Computed values

BLYP gives Co3Pd (C2/m) an electronic DOS in a window of about ±0.2 eV centered on the Fermi energy of 1.081 states/eV per atom, a ⟨v_F⟩ of 2.843 10⁵ m/s, a spin polarization near the Fermi level of -74.66 % and a max. atomic spin moment m_s of 1.774 Bohr magnetons.
DFT (PBE) gives MnP-type PdGe (Pnma) (+0.5% uniaxial strain along [100]) an electronic DOS in a window of about ±0.2 eV centered on the Fermi energy of 0.278 states/eV per atom, a strain energy E_s of -0.001 meV/atom and a σ (uniaxial, tension positive) of 0.221 GPa.
Measurements on LaCoO3 (R-3c) find a band gap of 0.3 eV. PBE+U gives lanthanum cobalt oxide (LaCoO3) (Imma) (FM state) a theoretical VBM–CBM gap of 0.0 eV.
Measurements on unstrained LiCaAlF6 (P-31c) find a = 5.008, c = 9.643 Å. Measurements on unstrained LiCaAlF6 (colquiriite, P-31c) find a density of 2.94 g/cm³ (measured specific gravity). DFT (PBE) gives colquiriite lithium calcium hexafluoroaluminate (+1% (0001) biaxial strain) a unit-cell edge length a of 5.123 Å, a length of lattice vector c of 9.669 Å, a density ρ of 2.841 g/cc, a nearest-neighbor distance averaged over all atoms of 1.912 Å, a shortest F–neighbor distance in the first coordination shell of 1.835 Å and a longest F bond length in the first coordination shell of 2.053 Å.
WC predicts that BaSrHfTiO6 (Pmmm) (-2% uniaxial strain along [001]) has a theoretical VBM–CBM gap of 2.4 eV.
Measurements on unstrained CaTiO3 (orthorhombic perovskite, Pnma) find a smallest direct gap of 3.5 eV (Gamma-Gamma, approximate). revPBE gives orthorhombic calcium titanium oxide (Pnma) (-1% (001) biaxial strain) a theoretical direct gap E_g,dir of 2.354 eV.
DFT (PBEsol) gives Ba2ScNbO6 (P4/mmm) (-2% (001) biaxial strain) a mean atomic volume of 13 A^3/atom.
DFT (LDA) gives WReS4 (P21/m) (at 1 GPa) a mean atomic volume of 17 A^3/atom.
DFT (PBE) gives Ge2SbGaTe5 (P3m1) (+1.6% biaxial strain in the (0001) plane) (remark: doubtful) an electronic DOS in a window of about ±0.2 eV centered on the Fermi energy of 0.224 states/eV per atom.
DFT (PBEsol) predicts that strontium yttrium niobate (Sr2YNbO6) (P4/mmm) (cell parameters taken from Sr2ScNbO6) has a nearest-neighbor distance averaged over all atoms of 2.122 Å and a mean distance d_avg of the 6 nearest atoms from the Y site of 2.067 Å.
DFT (PBEsol) gives CoAu2Ag (C2/m) (+1.6% uniaxial strain along [100], other dimensions held) a nearest-neighbor distance averaged over all atoms of 2.715 Å, a shortest Co–neighbor distance in the first coordination shell of 2.697 Å and a longest Co bond length in the first coordination shell of 2.892 Å.
DFT (PBEsol) gives Sr2PbRuO6 (P4/mmm) a formation enthalpy of -1.7 eV per atom.
DFT (LDA) predicts that ordered Sn0.125Ge0.625Si0.25 (R3m) ((0001)-plane biaxial strain: +1.5%, cell clamped out of plane) has an electronic DOS in a window of about ±0.2 eV centered on the Fermi energy of 0.028 states/eV per atom, a strain energy E_s of 5.436 meV/atom and a half-trace of the in-plane stress tensor (compression negative) of 2.535 GPa.
DFT (PBE) predicts that W2Co3Si Laves phase has a formation enthalpy of -0.3 eV per atom.
DFT (r2SCAN) predicts that VSiC2 (P63mc) has a total density of states (TDOS) at E_F of 0.500 states/eV per atom.
MACE-MPA-0 (machine-learned potential) gives Nb2Al3Co3 (P-4m2) a lowest zone-center optical phonon frequency (negative if imaginary) of 71.10 cm⁻¹.
DFT (PBEsol) predicts that MnCo3Ni (R3m) (at 2 GPa) has an electronic DOS in a window of about ±0.2 eV centered on the Fermi energy of 1.325 states/eV per atom, a spin polarization near the Fermi level of -23.61 % and a max. atomic spin moment m_s of 1.549 Bohr magnetons.
DFT (LDA) predicts that ScAlP2 (P3m1) has an elastic modulus C33 of 107.2 GPa, an elastic modulus C44 of 9.06 GPa, a ν_VRH of 0.402, a polycrystalline longitudinal sound velocity of 6.271 km s⁻¹, a shear sound speed (polycrystalline) of 2.543 km s⁻¹ and a Debye temperature (elastic) of 304.2 K.
optB88-vdW predicts that Pt3Se2Te4 (C2/m) (C2/m order with 39% unlike pairs) has an electronic DOS in a window of about ±0.2 eV centered on the Fermi energy of 0.342 states/eV per atom.
DFT (LDA) predicts that Ga5AlAsSb5 (Pmm2) has a theoretical VBM–CBM gap of 0.2 eV.
DFT (PBE) gives RuNiAl2 (P4/mmm) a formation enthalpy of -0.7 eV per atom.
RPBE gives ordered PbHf0.5Ti0.5O3 (P4/mmm) a mean atomic volume of 14 A^3/atom.
Experiment gives unstrained AlSb (F-43m) a volume of 28.86 Å³/atom (diffraction). DFT (PBE) predicts that aluminum antimonide (AlSb) (Cmcm) (uniaxial strain ∥ [010]: +1.5%) has a mean atomic volume of 25 A^3/atom.
WC+SOC predicts that titanium monoselenide (TiSe) (Pm-3m) has an electronic DOS in a window of about ±0.4 eV centered on the Fermi energy of 0.613 states/eV per atom.